We ran r²SCAN on Ba2VInAl2S8 (P-42m, tetragonal) (using the Sr2VInAl2S8 cell parameters) and found that its magnetic moment is 0.1 μB/atom.
When FeBi2 (I4/mcm, tetragonal) (parallel spins) is calculated with r²SCAN, the magnetic moment is 0.9 μB/atom.
When Cr8Co (I4/mmm) (+2.4% uniaxial strain along [100], other dimensions held) is calculated with r²SCAN (remark: doubtful), the magnetic moment is 0.4 μB/atom.
When Mn3GaVSe8 (R3m) (+1% biaxial strain in the (0001) plane) is calculated with r2SCAN-L (remark: doubtful), the magnetic moment is 0.5 μB/atom.
When CrSCl (P3m1, trigonal) (P = 6 GPa) is calculated with SCAN0, the magnetic moment is 1.0 μB/atom.
We ran LDA+SOC on FeCo (Pnma, orthorhombic) and found that its magnetic moment is 1.8 μB/atom. When Fe0.5Co0.5 (Pm-3m) is measured, the saturation moment per atom is 2.42 μB (magnetization).
We ran r²SCAN on double perovskite Ba2FeMoO6 (Fm-3m) and found that its magnetic moment is 0.4 μB/atom. Experiment gives Ba2FeMoO6 (Fm-3m) a saturation moment per atom of 0.3 μB (double perovskite, polycrystal, high-field value, low temperature, SQUID magnetometry).
When FeZn2InN (P4/mmm) is calculated with AM05 (remark: not the ground state), the magnetic moment is 0.1 μB/atom.